crystal & symmetry & case & theory & remark & result & observed \\
\hline
PtFeGd & Imma & ε$_{biax}$ = +2.4% in the (001) plane & PBE & - & volume 18 Å³ per atom & - \\
MgGeF4 & Pmn21 & - & LDA & - & volume 11 Å³ per atom & - \\
ScLa$_{3}$O$_{6}$ & Cm & - & MACE-MPA-0 (machine-learned potential) & - & volume 17 Å³ per atom & - \\
Sn$_{2}$GeTe$_{4}$Se$_{2}$ & - & two-dimensional crystal & r2SCAN & - & energy of formation -0.1 eV per atom & - \\
MgGeFe$_{4}$O$_{8}$ & F-43m & ferromagnetically ordered & PBEsol & - & net moment 1.3 μB per atom & - \\
CdSnSbBi & R3m & - & PET-OMAD-S (machine-learned potential) & without LO-TO splitting & top optical phonon 175 cm⁻¹ & - \\
RuNbLaKO$_{6}$ & F-43m & under uniaxial strain of -3% in the [111] direction & SevenNet-l3i5 (machine-learned potential) & - & volume 13 Å³ per atom & - \\
Al$_{5}$InAs$_{6}$ & Pmm2 & - & GFN1-xTB (tight binding) & - & volume 22 Å³ per atom & - \\
In$_{4}$S$_{3}$Te$_{3}$ & Cm & ε$_{biax}$ = -1% in the (100) plane & MACE-MPA-0+D3(BJ) (machine-learned potential) & - & energy relative to the unstrained cell 1.412 meV/atom; mean in-plane stress, positive in tension -0.865 GPa & - \\
MnFe2Ni9 & P4/mmm & +0.8% biaxial strain in the (001) plane & PBEsol & - & net moment 1.2 μB per atom & - \\
HfVSe4 & Cmmm & - & PET-OMat-S (machine-learned potential) & - & volume 24 Å³ per atom & - \\
Al4Te2SeS & P3 & - & LDA & - & mean electron mass 0.52 electron masses & - \\
Al$_{2}$TaSc & Pmn2$_{1}$ & - & PBEsol & - & energy of formation -0.2 eV per atom & - \\
AlSr$_{3}$As$_{3}$ & Cmce & under uniaxial strain of -3% in the [100] direction & PET-OMAD-S (machine-learned potential) & - & volume 28 Å³ per atom & unstrained AlSr3As3 (Cmce): volume = 28.48 Å³/atom (200 K, diffraction) \\
Zn$_{6}$SeS$_{2}$Te$_{3}$ & P31m & - & r2SCAN & - & volume 24 Å³ per atom & - \\
InGa3Se4 & P3m1 & - & r2SCAN+rVV10 & - & volume 26 Å³ per atom & - \\